DFT results

ZnBeSi$_{2}$N$_{4}$ (space group I-4) by r2SCAN meta-GGA => average volume per atom 9.3 A^3/atom
Ti-Zn-Al compound Ti$_{2}$ZnAl (space group P4/mmm) by r2SCAN meta-GGA => average volume per atom 15.8 A^3/atom
Na$_{2}$Cu(SO$_{4}$)$_{2}$·6H$_{2}$O (space group P2$_{1}$/c) by r2SCAN+U+rVV10 => average volume per atom 9.4 A^3/atom; vs expt.: volume = 10.97 Å³/atom (291 K, diffraction)
dehydrated hemimorphite (Zn$_{4}$Si$_{2}$O$_{7}$(OH)$_{2}$) by r2SCAN meta-GGA => average volume per atom 13.6 A^3/atom
Ho$_{2}$GeCl$_{2}$ (space group P-3m1) by r2SCAN+rVV10 => average volume per atom 25.6 A^3/atom
wolframite-type nickel(II) molybdate by HSE06 hybrid DFT => average volume per atom 10.6 A^3/atom
Sc-Fe-Ir compound Sc$_{2}$Fe$_{3}$Ir (space group R-3m) by r2SCAN meta-GGA => average volume per atom 15.3 A^3/atom
bismuth molybdenum oxide (Bi$_{2}$MoO$_{6}$) (space group Cmce) by r2SCAN meta-GGA => average volume per atom 13.4 A^3/atom; vs expt.: Bi2MoO6 (Pca21): volume = 13.62 Å³/atom (diffraction)
Pr2Mn3CoSi4 (space group P-4m2) by r2SCAN meta-GGA => average volume per atom 17.4 A^3/atom
barium lanthanum silver sulfide (BaLaAgS$_{3}$) (space group Pnma) by r2SCAN+rVV10 => average volume per atom 26.0 A^3/atom
magnesium zinc telluride (Mg$_{2}$ZnTe$_{3}$) (space group Cc) by r2SCAN+rVV10 => average volume per atom 31.6 A^3/atom
CuIn$_{3}$P$_{2}$S$_{2}$ (space group P-4m2) by r2SCAN+rVV10 => average volume per atom 23.2 A^3/atom
CdAl$_{4}$Sb$_{4}$S (space group R3m) by r2SCAN+rVV10 => average volume per atom 28.4 A^3/atom
LiBiF4 (space group I41/a) by r2SCAN meta-GGA => average volume per atom 13.0 A^3/atom; vs expt.: volume = 13.25 Å³/atom (diffraction)
Na$_{2}$H(BH$_{4}$) (space group Cm) by r2SCAN meta-GGA => average volume per atom 10.8 A^3/atom
dimorphite (As4S3) (space group Pnma) by r2SCAN+D4 => average volume per atom 26.5 A^3/atom; vs expt.: volume = 26.28 Å³/atom (diffraction)
nickel rhodium phosphide (NiRhP) (space group P4/nmm) by r2SCAN meta-GGA => average volume per atom 11.8 A^3/atom
Sn$_{3}$Se$_{3}$S (space group P2$_{1}$/m) by r2SCAN meta-GGA => average volume per atom 27.2 A^3/atom
Ti-Ga-Al compound TiGaAl (space group I4$_{1}$/amd) by r2SCAN meta-GGA => average volume per atom 15.6 A^3/atom
Rh3In2S2 (space group R-3m) by r2SCAN meta-GGA => average volume per atom 17.9 A^3/atom
Li-Hf-Pd compound LiHfPd (space group P4/nmm) by r2SCAN meta-GGA => average volume per atom 17.1 A^3/atom
calcium manganese oxide (Ca$_{4}$MnO$_{5}$) (space group C2/m) by HSE06 hybrid DFT => average volume per atom 13.2 A^3/atom
manganese tin antimonide (Mn$_{4}$SnSb$_{3}$) (space group P-6m2) by r2SCAN meta-GGA => average volume per atom 21.4 A^3/atom
rhodium telluride (Rh$_{2}$Te$_{3}$) (space group R-3c) by r2SCAN meta-GGA => average volume per atom 23.2 A^3/atom